Computed values

[r²SCAN] ordered Sn0.25Ge0.75 in P-4m2: unit-cell edge length a = 4.171 Å, cell parameter along the c axis = 5.928 Å, density = 5.420 g/cm^3, mean NN distance = 2.530 Å, shortest Sn nearest-neighbour distance = 2.620 Å, maximum first-shell Sn–neighbour separation r_max = 2.620 Å
[r²SCAN] LaCuSi in P63/mmc, -1.5% uniaxial strain along [11-20]: unit-cell edge length a = 4.209 Å, cell parameter along the c axis = 8.433 Å, density = 5.970 g/cm^3, mean NN distance = 2.674 Å, shortest La nearest-neighbour distance = 3.198 Å, maximum first-shell La–neighbour separation r_max = 3.231 Å; vs lab value: unstrained LaCuSi (P63/mmc): a = 4.265, c = 8.154 Å (diffraction)
[r²SCAN] Ti5Mo3 in P4/mmm: unit-cell edge length a = 3.225 Å, cell parameter along the c axis = 12.52 Å, density = 6.724 g/cm^3, mean NN distance = 2.683 Å
[r²SCAN] ZnHg3Te4 in Amm2: unit-cell edge length a = 4.558 Å, unit cell dimension b = 9.137 Å, cell parameter along the c axis = 12.94 Å, density = 7.257 g/cm^3, mean NN distance = 2.752 Å
[r²SCAN+rVV10] rocksalt lead selenide in Fm-3m: unit-cell edge length a = 6.140 Å, density = 8.210 g/cm^3, mean NN distance = 3.070 Å, shortest Se nearest-neighbour distance = 3.070 Å, maximum first-shell Se–neighbour separation r_max = 3.070 Å; vs lab value: a = 6.14 Å (cubic), density = 8.15 g/cm³ (cubic)
[r²SCAN] ordered AlP0.8As0.2 in I-4, at 1 GPa: unit-cell edge length a = 8.682 Å, cell parameter along the c axis = 5.492 Å, density = 2.677 g/cm^3, mean NN distance = 2.369 Å, shortest As nearest-neighbour distance = 2.434 Å, maximum first-shell As–neighbour separation r_max = 2.434 Å
[r²SCAN] KSnS3 in P-1: unit-cell edge length a = 6.640 Å, unit cell dimension b = 6.699 Å, cell parameter along the c axis = 7.773 Å, density = 3.017 g/cm^3, mean NN distance = 2.521 Å, average distance from S to the nearest atom = 2.315 Å
[r²SCAN] Au2HgSiS3Te in Cm, +1.5% biaxial strain in the (001) plane: unit-cell edge length a = 9.251 Å, unit cell dimension b = 7.839 Å, cell parameter along the c axis = 7.152 Å, density = 6.853 g/cm^3, mean NN distance = 2.309 Å, shortest Te nearest-neighbour distance = 2.557 Å
[r²SCAN+D3(BJ)] ZrSn2S3Se3 in P3m1, -1% biaxial strain in the (0001) plane: unit-cell edge length a = 3.707 Å, cell parameter along the c axis = 18.32 Å, density = 5.041 g/cm^3, mean NN distance = 2.622 Å, shortest Se nearest-neighbour distance = 2.675 Å, maximum first-shell Se–neighbour separation r_max = 2.679 Å
[HSE06+D3] GaCl2I in C2/m, at 6 GPa: unit-cell edge length a = 10.96 Å, unit cell dimension b = 6.574 Å, cell parameter along the c axis = 6.836 Å, density = 4.310 g/cm^3, mean NN distance = 2.233 Å, shortest I nearest-neighbour distance = 2.437 Å
[r²SCAN] Ga2Al2PSb3 in R3m: unit-cell edge length a = 4.242 Å, cell parameter along the c axis = 41.54 Å, density = 4.537 g/cm^3, mean NN distance = 2.550 Å
[PBEsol] Sr3FeO in Pm-3m: unit-cell edge length a = 5.048 Å, density = 4.320 g/cm^3, mean NN distance = 2.733 Å, avg. distance from Fe to its 12 NNs = 3.570 Å